DFT results

rock-salt CdTe by PET-OMAD-S (machine-learned potential) → volume 26.9 Å³/atom; vs experimental value: CdTe (F-43m): volume 34.01 Å³/atom (diffraction)
KCuAs [P63/mmc] by SevenNet-l3i5 (machine-learned potential) → volume 25.3 Å³/atom
BiCd2PTe6 [P31m] by PBE+D3(BJ) → volume 29.6 Å³/atom
SrCaTi2O6 [I-42m], +1% uniaxial strain along [110] by CHGNet 0.3.0 (machine-learned potential) → volume 11.9 Å³/atom